According to HISS, Hg2Zn3SSe4 (R3m) (on the lattice of Cd2Zn3SSe4) has a calculated band gap of 1.31 eV.
According to HSE06, RbO₂Cl (Cmcm) (ε_biax = +1% in the (001) plane, all other strains zero) has a calculated band gap of 4.19 eV.
At the DD-r²SCANH level, 2H-tungsten disulfide (uniaxial [1-100] strain of +2%, laterally clamped) shows a calculated band gap of 1.46 eV. When unstrained WS2 (2H, P63/mmc) is measured, the band gap is 1.35 eV (single crystal, 300 K, indirect, optical absorption).
At the BEEF-vdW level, beta-KrF2 (P42/mnm) (at 1.5 GPa) shows a calculated band gap of 2.60 eV.
According to HSEsol+SOC, intermetallic Hf₂Pd₃Ag (P4mm) (uniaxial [001] strain of +1%, laterally clamped) has a calculated band gap of 0.00 eV.
According to HSE06, YCdRbBrCl₅ (P1) has a calculated band gap of 5.21 eV.
According to PBE0, GaIn₂AsP₂ (I-4m2) (remark: doubtful: the cell isn't fully relaxed) has a calculated band gap of 1.82 eV.
According to HSE06, intermetallic PtFe₂Ni (R-3m) has a calculated band gap of 0.00 eV.
According to HSE06, intermetallic ZrMo (P4/nmm) has a calculated band gap of 0.00 eV.
According to HSE06, Ga3AlN4 (R3m) has a calculated band gap of 3.45 eV. Experimentally, Al0.25Ga0.75N (alloy) has an optical gap of 4.2 eV (film, nanostructure, 10 K, approximate absorption edge, waveguide layer in GaN quantum dot heterostructure, photoluminescence excitation).
According to AM05, FeSi (Pm-3m) (at 3 GPa) has a calculated band gap of 0.00 eV. In experiments on FeSi (B20 cubic chiral, P213) at ambient pressure, the band gap is 0.06 eV (single crystal, electrical resistivity).
At the HSE06 level, BaBi2Te4 (R-3m) shows a calculated band gap of 1.01 eV.
At the HSE06+D3(BJ) level, ZrTeSe₂S₂ (P-1) shows a calculated band gap of 1.14 eV.
According to WC, AgYAl4 (Immm) has a calculated band gap of 0.00 eV.
At the HSE06 level, cesium copper selenide (CsCuSe) (Cmcm) (+1.2% strain applied along the [100] axis) shows a calculated band gap of 2.76 eV.
According to HSE06+D3, SiSSe (C2/m) (biaxially strained by -1.5% in the (001) plane) has a calculated band gap of 3.39 eV.
At the r²SCANh level, InSb (P42/mnm) shows a calculated band gap of 0.49 eV. Experiment gives InSb (zincblende, F-43m) a band gap of 0.17 eV (300 K).
At the PBEsol level, ordered AgTe₀.₅S₁.₅ (Cc) shows a calculated band gap of 0.85 eV.
According to HSE06, lead cadmium selenide (Pb₅CdSe₆) (C2/m) has a calculated band gap of 1.18 eV.
According to PBEsol0, In3Al2P2Sb3 (R3m) has a calculated band gap of 1.00 eV.
At the rMS-RPBEl level, LuInF4 (C2/c) shows a calculated band gap of 2.92 eV.
At the rev-vdW-DF2 level, iridium pernitride (IrN₂) (P2₁/c) (+1.2% strain applied along the [010] axis) shows a calculated band gap of 0.50 eV.
At the PBEsol level, HgPb₃S₂Se₂ (R3m) shows a calculated band gap of 0.38 eV.
According to HSE06, indium gallium aluminum phosphide (In₂Ga₄AlP₇) (Imm2) has a calculated band gap of 2.07 eV.
At the r2SCAN level, YLuO3 (Pnma) (+4.5% biaxial strain in the (001) plane, other dimensions held) shows a calculated band gap of 4.54 eV.
According to HSE06, Nb₂BP (P6₃/mmc) has a calculated band gap of 0.00 eV.
According to LDA, MoSeTe (R3m) (biaxially strained by -1.5% in the (0001) plane) has a calculated band gap of 0.73 eV.
At the PBEsol+SOC level, Sc2AlN3 (Pmmm) shows a calculated band gap of 0.31 eV.
According to HSE06, Al₅GaPAs₅ (P3m1) (biaxially strained by +1.2% in the (0001) plane) has a calculated band gap of 1.98 eV.
At the evGW@r²SCAN level, PtSn₂S₄Se₂ (C2/m) (biaxially strained by -0.5% in the (100) plane) shows a calculated band gap of 1.56 eV.
According to PBEsol, cubic calcium zirconate has a calculated band gap of 3.28 eV.
According to HSE06, CaGeTeSe (P2/m) has a calculated band gap of 1.90 eV.